Calculated properties

Mo2NiRh in Pmmm | GGA-PBEsol | Poisson's ratio from the Hill-averaged bulk and shear moduli: 0.300 | polycrystalline longitudinal sound velocity: 6.444 km/s | polycrystalline transverse sound velocity: 3.444 km/s | elastic Debye temperature θD: 480.4 K
B2 CoFe in Pm-3m | WC | DOS within ~0.2 eV of EF: 0.739 states/eV per atom | average Fermi velocity: 3.922 10⁵ m/s | spin polarization around the Fermi energy: -59.94 % | largest on-site spin moment: 2.758 μB [experimental value: ordered moment 2.8 μB (for Fe, ordered alloy, approximate, neutron diffraction and magnetization)]
HfRhAs in F-43m, on the lattice of TiRhAs | r²SCAN (remark: without LO-TO splitting) | highest Γ-point phonon frequency: 253 cm^-1
Al2Ru3W in P4/mmm, (100)-plane biaxial strain: +2% | GGA-PBEsol | DOS within ~0.2 eV of EF: 0.554 states/eV per atom | mean in-plane stress σ∥ (positive = tensile): 7.475 GPa
NiAs-type MgO | GGA-PBEsol (remark: without LO-TO splitting) | highest Γ-point phonon frequency: 611 cm^-1 [experimental value: MgO (rocksalt, Fm-3m): highest zone-centre phonon 396.5 cm⁻¹ (single crystal, 295 K, infrared reflectance)]
Hf2PdSi2 in Immm, under 4.5 GPa | r²SCAN | DOS within ~0.2 eV of EF: 0.479 states/eV per atom
PtS2Se4V2 in P3m1 | r2SCAN+rVV10 (remark: without LO-TO splitting) | highest Γ-point phonon frequency: 335 cm^-1
stannite CdCu2SiTe4, uniaxially strained by -1% along [100] | PET-MAD-S 1.6 (machine-learned potential) | minimum optical phonon frequency ω_min at the Γ point (imaginary modes negative): 46.61 cm^-1
La2Zn in P4/mmm | MACE-MPA-0 (machine-learned potential) (remark: without LO-TO splitting) | highest Γ-point phonon frequency: 111 cm^-1
AsCd4I2Sb in I-4 | r2SCAN+SOC | E_f: -0.41 eV/atom
AgTe2Y in R3m | MS0 | average volume per atom: 36.9 A^3/atom
Ge3LuPt in I4mm | GGA-PBEsol | average volume per atom: 18.9 A^3/atom